DFT results

* TiWZn6 (#123): DFT-LDA mean atomic volume 13.6 Å³/atom
* C6Ta4TiW (#156): PET-OMAD-S (machine-learned potential) modulus of rigidity (Hill average) 154.7 GPa, polycrystalline Young's modulus (Hill) 396.0 GPa, C11 496.0 GPa, C12 177.1 GPa, C13 225.9 GPa, C33 446.3 GPa
* ordered Mg0.25Zn0.75O (#8): rigid-ion Morse (force field) mean atomic volume 11.7 Å³/atom
* MgF2 (magnesium fluoride) (#74), started as Imma: PET-MAD-S 1.6 (machine-learned potential) mean atomic volume 18.0 Å³/atom; vs measured: MgF2 (P42/mnm): volume 10.73 Å³/atom (diffraction)
* laffittite (AgAsHgS3): mBJ directional harmonic mean hole mass ⟨1/mh*⟩⁻¹ 1.345 mₑ
* S2SbScTe (#44): HSE (remark: doubtful: the k-points may have missed a band edge, or a crossing of bands) calculated energy band gap 1.17 eV
* Na2CO3 (C2/m), +1% biaxial strain in the (010) plane: GLLB-SC me* 0.67 mₑ
* C15 ScAl2 (Fd-3m): r²SCAN mean atomic volume 18.0 Å³/atom